{"formula": "Zr2N2Te", "sg": "P63/mmc, no. 194", "xc": "SevenNet-0 (machine-learned potential)", "volume [Å³ per atom]": 17}
{"formula": "half-Heusler PtYSb", "xc": "DFT (PBEsol)", "volume [Å³ per atom]": 23, "experimental value": "volume = 23.05 Å³/atom (diffraction)"}
{"formula": "LiH", "sg": "R3m, no. 160", "case": "under biaxial strain of -3% in the (0001) plane", "xc": "r2SCAN meta-GGA", "volume [Å³ per atom]": 8, "experimental value": "unstrained LiH (Fm-3m): volume = 8.16 Å³/atom (diffraction)"}
{"formula": "rock-salt YP", "sg": "Fm-3m, no. 225", "xc": "r2SCAN+rVV10", "volume [Å³ per atom]": 23, "experimental value": "volume = 22.57 Å³/atom (diffraction)"}
{"formula": "Ga2CdGeO6", "sg": "P-3m1, no. 164", "xc": "rVV10", "volume [Å³ per atom]": 12}
{"formula": "Zn2ScPd3", "sg": "P4/mmm", "xc": "PET-OMAD-S (machine-learned potential)", "volume [Å³ per atom]": 15}
{"formula": "KRb3Sr4As4", "sg": "I4mm", "xc": "DFT (PBEsol)", "volume [Å³ per atom]": 38}
{"formula": "K2NaI3", "sg": "C2/m, no. 12", "xc": "PET-OMAD-S+D3(BJ) (machine-learned potential)", "volume [Å³ per atom]": 36}
{"formula": "Ta4AsP7", "sg": "P1, no. 1", "xc": "MACE-MPA-0 (machine-learned potential)", "volume [Å³ per atom]": 16}
{"formula": "BiZrLa", "sg": "P4/nmm, no. 129", "xc": "r2SCAN meta-GGA", "volume [Å³ per atom]": 30}
{"formula": "Al2SbAs", "sg": "P4/mmm, no. 123", "xc": "PET-OMat-S (machine-learned potential)", "volume [Å³ per atom]": 21}
{"formula": "CrN", "sg": "P-6m2, no. 187", "xc": "MS-B86bl", "volume [Å³ per atom]": 8, "experimental value": "CrN (Fm-3m): volume = 8.92 Å³/atom (diffraction)"}
{"formula": "Co2MnMg", "sg": "P4/mmm, no. 123", "case": "under biaxial strain of -0.75% in the (001) plane", "xc": "r2SCAN+rVV10", "volume [Å³ per atom]": 12}
{"formula": "Al2ZnW", "sg": "Fmmm, no. 69", "xc": "optB88-vdW", "volume [Å³ per atom]": 15}
{"formula": "Sb4Se3", "sg": "R-3m, no. 166", "case": "-1% strain applied along the [1-100] axis", "xc": "DFT-LDA", "volume [Å³ per atom]": 27}
{"formula": "Al3CoIr2", "sg": "P4/mmm, no. 123", "xc": "optB88-vdW", "volume [Å³ per atom]": 13}
{"formula": "ZnCaSi", "sg": "P4/nmm, no. 129", "xc": "DFT (PBEsol)", "volume [Å³ per atom]": 20}
{"formula": "Cu2HgSiSSe3", "sg": "Cm", "xc": "PET-OMat-S (machine-learned potential)", "volume [Å³ per atom]": 22}
{"formula": "Bi2PbCd", "sg": "I-42d, no. 122", "xc": "HSE06 hybrid DFT", "volume [Å³ per atom]": 40}
{"formula": "In2AuSrGe", "sg": "I4mm, no. 107", "case": "+1% strain applied along the [110] axis", "xc": "PET-OMat-S (machine-learned potential)", "volume [Å³ per atom]": 25}
{"formula": "ZnAg2SiO4", "sg": "Pc, no. 7", "case": "under biaxial strain of +1.5% in the (001) plane", "xc": "DFT (PBEsol)", "volume [Å³ per atom]": 13, "experimental value": "unstrained ZnAg2SiO4 (Pc): volume = 12.98 Å³/atom (diffraction)"}
{"formula": "GaZnSr", "sg": "P63/mmc, no. 194", "xc": "r2SCAN meta-GGA", "volume [Å³ per atom]": 25}
{"formula": "In2Au5Ag", "sg": "I4/mmm, no. 139", "xc": "r2SCAN meta-GGA", "volume [Å³ per atom]": 18}
{"formula": "AlMgAgTe3", "sg": "Cm, no. 8", "xc": "DFT (PBEsol)", "volume [Å³ per atom]": 31}
{"formula": "Sr2NaO6I", "sg": "R-3, no. 148", "xc": "r2SCAN+D4", "volume [Å³ per atom]": 13}
{"formula": "CdZnAs4", "sg": "P2/m, no. 10", "xc": "optPBE-vdW", "volume [Å³ per atom]": 22}
{"formula": "Co3FeSc6Mg2", "sg": "I4mm, no. 107", "xc": "DFT (PBEsol)", "volume [Å³ per atom]": 17}
{"formula": "3C-GeC", "xc": "PET-MAD-S 1.6 (machine-learned potential)", "volume [Å³ per atom]": 12}
{"formula": "HfK2TeO6", "sg": "Fm-3m, no. 225", "case": "-2.4% strain applied along the [001] axis", "xc": "SevenNet-l3i5 (machine-learned potential)", "volume [Å³ per atom]": 13}
{"formula": "AlZnBO4", "sg": "I-4, no. 82", "xc": "PET-OMAD-S (machine-learned potential)", "volume [Å³ per atom]": 10}
{"formula": "AuPt3Ca2", "sg": "R-3m, no. 166", "xc": "r2SCAN meta-GGA", "volume [Å³ per atom]": 19}
{"formula": "CdAg2SiSeTe3", "sg": "Cm, no. 8", "xc": "BEEF-vdW", "volume [Å³ per atom]": 32}